DFT results

DFT-LDA run on monoclinic GaAl3PAs3 [Pm] finished: computed energy band gap = 1.1 eV
GW (G0W0 from PBE) run on trigonal AlBNAs [P3m1] finished: computed energy band gap = 1.3 eV
HSE06@PBE run on orthorhombic Cd3Se2Te [Cmc21], +2% biaxial strain in the (010) plane, other dimensions held finished: computed energy band gap = 1.0 eV
rev-vdW-DF2 run on trigonal Sn2S3Se [P3m1] finished: computed energy band gap = 0.5 eV
GGA-PBEsol run on orthorhombic SnGe [Fmmm], +4.5% biaxial strain in the (001) plane finished: computed energy band gap = 0.0 eV
GGA-PBEsol run on ZnPtP2 [R3m] finished: computed energy band gap = 0.0 eV
HSE06 hybrid DFT run on monoclinic AlInGa4P4As2 [Cm], -1% biaxial strain in the (100) plane finished: computed energy band gap = 2.0 eV
GGA-PBEsol run on rhombohedral In2GaAlN4 [R3m] finished: computed energy band gap = 0.3 eV
GGA-PBEsol run on tetragonal Hg2TeS [P-4m2], on the lattice of Cd2TeS finished: computed energy band gap = 0.0 eV
HSE06@PBE run on cubic calcium fluoride [Fm-3m] finished: computed energy band gap = 9.8 eV [experimental value: band gap 12.0 eV]
r2SCAN meta-GGA run on tetragonal Ni2GaAl [P4/mmm] finished: computed energy band gap = 0.0 eV
HSE06@PBE run on monoclinic GaAlO3 [C2/m], on the lattice of InAlO3 finished: computed energy band gap = 3.5 eV [experimental value: GaAlO3 (alloy, R-3c): band gap 6.45 eV (film, XPS energy-loss onset)]
revPBE run on Ti2NbTa2C5 [R3m] finished: computed energy band gap = 0.0 eV
HSE06@PBE run on trigonal GaBP2 [P3m1] finished: computed energy band gap = 1.1 eV
GGA-PBEsol run on orthorhombic zinc orthostannate [Pbam], +1% biaxial strain in the (001) plane, other dimensions held finished: computed energy band gap = 1.1 eV
MS2 run on trigonal KAu3O2 [P-3m1] finished: computed energy band gap = 1.8 eV